* rock-salt HfC (Fm-3m): r²SCAN+rVV10 atomic volume 12 A^3/atom
* trigonal strontium digermanide: vdW-DF3-opt2 atomic volume 25 A^3/atom [measured: volume = 25.11 Å³/atom (diffraction)]
* L10 iron platinum: optB86b-vdW length of lattice vector a 2.736 angstrom, lattice constant c 3.648 angstrom [measured: a = 2.722, c = 3.7 Å]
* samarium scandate (Pnma, #62): HSE06+D3 elastic stiffness c33 312 GPa, elastic stiffness c44 93.7 GPa, elastic stiffness c66 115 GPa